First-principles data

* Zr3TiO8 in #38, P = 4 GPa: LDA calculated minimum vertical band gap 2.777 eV
* WMoTe4 in #187: GW (G₀W₀@PBE) calculated minimum vertical band gap 1.286 eV
* Cu3In2AlO6 in #12, (001) plane strained biaxially by +3%: GGA-PBEsol calculated minimum vertical band gap 1.058 eV
* Cd3ZnSe4 in #8: HSE06@PBE calculated minimum vertical band gap 1.426 eV
* CsAlO2 in #227: HSE06@PBE calculated minimum vertical band gap 5.954 eV
* Ba2LaAg5S6 in #12: HSE06@PBE calculated minimum vertical band gap 2.607 eV
* GeSiO4 in #69: LDA calculated minimum vertical band gap 3.776 eV
* thortveitite-type In2Ge2O7, P = 5 GPa: HSE06@PBE calculated minimum vertical band gap 3.748 eV; vs experiment: In2Ge2O7 (C2/m) at ambient pressure: band gap = 4.43 eV
* vacancy-ordered double perovskite Cs2TeCl6, biaxially strained by +2% in the (001) plane, cell otherwise fixed: HSE06@PBE calculated minimum vertical band gap 3.692 eV
* HgBr in #139, in the HgI lattice: LDA calculated minimum vertical band gap 2.508 eV
* Pb7SSe3Te3 in #8, under +3% shear between [100] and [010]: LDA (remark: doubtful: the cells may differ in a second way, such as a distortion that only some of them made, so their differences needn't come from the stated change) calculated minimum vertical band gap 0.370 eV
* SnGeSi2O8 in C2/m: GGA-PBE calculated minimum vertical band gap 2.599 eV
* rock-salt KBr in Fm-3m, at 1 GPa: B3LYP calculated minimum vertical band gap 6.056 eV; vs experiment: KBr (Fm-3m) at ambient pressure: band gap = 7.4 eV
* Ge3Si in #160, (11-20) plane strained biaxially by +2.4%: HSEsol (remark: doubtful: the step to a band edge, which was taken from another method's bands, may not hold here) calculated minimum vertical band gap 0.653 eV
* Cd3S2Se in #164: MS2 (remark: doubtful: the gap is so narrow that the bands may be crossed or inverted) calculated minimum vertical band gap 0.766 eV
* LaYLu2O6 in R32: HSE06@PBE calculated minimum vertical band gap 5.713 eV
* Al3SbAs2 in #156, (0001) plane strained biaxially by -3%: B3PW91 calculated minimum vertical band gap 1.789 eV
* BiCuSeO in #129, P = 5 GPa: WC calculated minimum vertical band gap 0.474 eV
* tetragonal CsPb2Br5: r²SCAN calculated minimum vertical band gap 3.579 eV
* Sn4S2TeSe in #6, (001) plane strained biaxially by +2.4%: GW (G₀W₀@PBE) calculated minimum vertical band gap 1.141 eV
* Ta2O5 in #59: GLLB-SC calculated minimum vertical band gap 4.973 eV; vs experiment: Ta2O5 (Amm2): band gap = 4.0 eV (powder, diffuse reflectance)
* Al2B2N3P in #187: LAK calculated minimum vertical band gap 0.176 eV
* KLaTi2O6 in I-42m, -1% uniaxial strain along [001]: GGA-PBE calculated minimum vertical band gap 2.006 eV
* CdZnSe2 in #186: HSE06@PBE calculated minimum vertical band gap 1.613 eV; vs experiment: CdZnSe2 (alloy, F-43m): band gap = 2.1 eV (experimental value quoted from Adachi's 2009 compilation)